Simulation summary

compound; space group; system; functional; calculated band-gap energy [eV]; lab value
c-BN; -; -; PBE0; 6.54; band gap 6.36 eV (zinc blende, 8 K, luminescence excitation spectroscopy)
rhombohedral WSeTe; No. 160; -; HSE06; 1.30; -
rhombohedral SnSi₃; No. 160; (112̄0) face, H-terminated 8.1 Å slab; HSE06; 1.80; -
ScSbSeTe2; -; sheet; WC; 0.50; -